Simulation summary

formula; symmetry; case; theory; remark; volume per atom [A^3/atom]; expt.
TaNiGa; F-43m, #216; +1% equibiaxial strain in (001); optB88-vdW; -; 15.9; -
Ga5AlP2Sb4; P3m1, #156; -; DFT (r2SCAN); -; 26.0; -
Pt2Cu2AsPS4; Cm, #8; -; HISS; -; 16.8; -
W8AlB3; P422, #89; -; hybrid DFT (HSE06); -; 12.9; -
Ta3Ni; Pm-3n; -; SOGGA; -; 15.9; -
ilmenite NiTiO3; R-3; -1.5% uniaxial strain along [0001]; hybrid DFT (HSE06); not the ground state; 10.0; unstrained NiTiO3 (R-3): volume = 10.08 Å³/atom (diffraction)
Ba4MgZn3Ge4; I-42m, #121; -; HSEsol; -; 26.1; -
HfTiGaC; P-3m1, #164; -; AM05; -; 14.7; -
tetragonal BaPbO3; I4/mcm; -1% biaxial strain in the (100) plane; PBE0; -; 15.3; unstrained BaPbO3 (C2/m): volume = 15.47 Å³/atom (diffraction)
alpha-YC2; -; -; DFT (r2SCAN); -; 13.9; volume = 13.95 Å³/atom (diffraction)
ZrTaRh2; P4/mmm, #123; -; rev-vdW-DF2; -; 16.7; -
HfZrO4; Cmmm, #65; under 9 GPa pressure; DFT-PBEsol; -; 12.1; -
ScAg5; P4/mmm, #123; -; DFT (r2SCAN); -; 18.1; -
NiCuZnAl; P4mm; -; SCAN; -; 11.9; -
KAuI2; P63/mmc, #194; -; HISS+SOC; -; 56.0; -
Al4Sb3P; P-43m, #215; -; optB88-vdW; -; 27.6; -